Computed values

- half-Heusler LiCdAs (110) surface (space group F4̄3m, cubic), 6.7 Å thick layer: PET-MAD-S 1.6 (machine-learned potential) surface energy 0.62 J/m²
- PtNiZn2 (space group Pmmm), (110) surface, 8.6 Å film: vdW-DF-cx (remark: doubtful: it includes the strain energy of another functional's geometry) surface energy 2.09 J/m²
- NbW₃S₄Se₄ (space group P3m1, trigonal), neutral vacant Se site (Va_Se) (site 1 of 4), 36-atom supercell: PBE+D3(BJ) density of states within about 0.4 eV of the Fermi level 0.217 states/eV per atom
- L12 NbCo3 (space group Pm-3m), (111) surface, 10.3 Å film: PBE density of states within about 0.2 eV of the Fermi level 1.404 states/eV per atom
- CaFe₂As₂ (Ca122) (space group Fmmm, orthorhombic): PBE (remark: doubtful) density 6.020 g/cm³, mean distance to the nearest neighbour 2.487 Å, mean distance from Ca to its 22 nearest neighbours 3.416 Å
- ordered CuS₀.₅Te₀.₅ (space group P4mm, tetragonal): LDA density of states within about 0.2 eV of the Fermi level 0.577 states/eV per atom, mean Fermi velocity 4.694 10⁵ m/s
- Sr2CoNiO5 (space group P4/mmm): TPSS computed band gap 0.00 eV
- WSSe, two-dimensional crystal: LAK (remark: doubtful) ionization potential 5.18 eV
- Zr₃Si₃N₈ (space group R3, rhombohedral), neutral vacant N site (Va_N) (next to 1 Si), 28-atom supercell: PBE0@PBE computed widest gap near the Fermi level 1.800 eV, computed gap between filled and empty levels 1.672 eV, net spin moment of the cell 1 μB, largest spin moment on one atom 0.196 μB
- Bi₃SbTe₄Se₂, two-dimensional crystal: HSE06 computed band gap 1.16 eV
- ScNbInC (101̄0) surface (space group P6₃mc, hexagonal), 14.1 Å thick layer: r2SCAN density of states within about 0.2 eV of the Fermi level 0.527 states/eV per atom
- zinc-blende Si₀.₅Ge₀.₅ (110) surface (space group F4̄3m, cubic), d_slab = 21.8 Å, hydrogen termination: r²SCAN+rVV10 ionization potential 4.52 eV
- brucite MgH₂O₂ (space group P3̄m1, trigonal), two-dimensional crystal, 2 layers thick: r²SCAN+D3(BJ) mean electron effective mass 0.82 electron masses
- NbGa₃ (space group Fmmm, orthorhombic): PBE volume 16.1 Å³ per atom [experimental value: NbGa3 (I4/mmm): volume 15.69 Å³/atom (diffraction)]
- RhAl, (110) film, about 8 Å thick, with Zr for the outermost Al: PBE density of states within about 0.2 eV of the Fermi level 0.614 states/eV per atom
- ordered Ga₀.₂₅Al₀.₇₅P₀.₇₅As₀.₂₅ (space group Cm, monoclinic), with -1% equibiaxial strain parallel to (001) in the ordered crystal's frame: HSE06 computed widest gap near the Fermi level 2.031 eV, computed gap between filled and empty levels 2.031 eV
- Cr₃GeN (100) surface (space group P4̄2₁m, tetragonal), 5.3 Å thick layer: LDA (remark: doubtful) work function 4.05 eV
- In2GaAlSb3As (space group Cm): PET-OMAD-S (machine-learned potential) shear modulus (Hill average) 22.83 GPa, Young's modulus (Hill average) 59.03 GPa, highest zone-centre vibration of the computed cell 310.7 cm⁻¹, energy of mixing from In2GaAlSb4 and In2GaAlAs4 in the R3m structure 26.99 meV/atom, Poisson's ratio (Hill average) 0.293, Vickers hardness (empirical estimate) 3.448 GPa
- InGaZnO₄ (IGZO) (space group R3m, rhombohedral), (112̄0) facet, 8.4 Å thick layer: PBE ionization potential 6.08 eV
- CdZnO2 (space group P3m1): HSE06+D3(BJ) computed smallest direct gap 1.472 eV
- HfWN₂ (space group P6̄m2, hexagonal): PBE lattice constant a 2.966 Å, lattice constant c 5.752 Å
- RhCuAl4 (space group I422), (100) surface, 9.0 Å film: PET-OMAD-S (machine-learned potential) surface energy 1.67 J/m²
- LaB5C (space group P4mm), Si substituting for C, 1 in 4: LDA density of states within about 0.4 eV of the Fermi level 0.225 states/eV per atom
- Sr2HgBi2 (space group Ibam): PBE+D3 formation energy -0.67 eV per atom
- hexagonal close-packed rhenium (101̄1) surface, 10.5 Å thick layer: EAM (force field) surface energy 2.50 J/m²
- WSBr (001) surface (space group F4̄3m, cubic), 10.1 Å thick layer: PBE ionization potential 4.57 eV
- GaAlP2 (space group Pm), neutral Al-on-P antisite (site 4 of 6), 24-atom cell, from the pure elements: RPBE (remark: doubtful: it includes the strain energy of another functional's geometry) formation energy 3.90 eV
- HfGeO₄ (hafnium germanate) (space group I4₁/a, tetragonal), neutral Hf on the Ge site (Hf_Ge), pure-element reservoirs, 24-atom supercell: r2SCAN formation energy -5.03 eV
- KReO₄ (potassium perrhenate) (space group C2/c, monoclinic), neutral H interstitial (Hᵢ), 24-atom supercell: PBEsol largest shift of a host atom 0.393 Å
- GaAlAs2 (space group C2), (100) surface, 14.2 Å film: LDA ionization potential 5.17 eV
- Sc₈InGaAl₂N₁₂ (space group P1̄, triclinic), neutral vacant Sc site (Va_Sc) (site 1 of 4), 24-atom supercell: r²SCAN+D3(BJ) (remark: doubtful: the moment doesn't fit the electron count, so bands are partly filled on this k-mesh) net spin moment of the cell 2.763 μB, largest spin moment on one atom 0.524 μB
- rock-salt InN (space group Fm-3m), (001) surface, 9.3 Å film: PBEsol work function 4.32 eV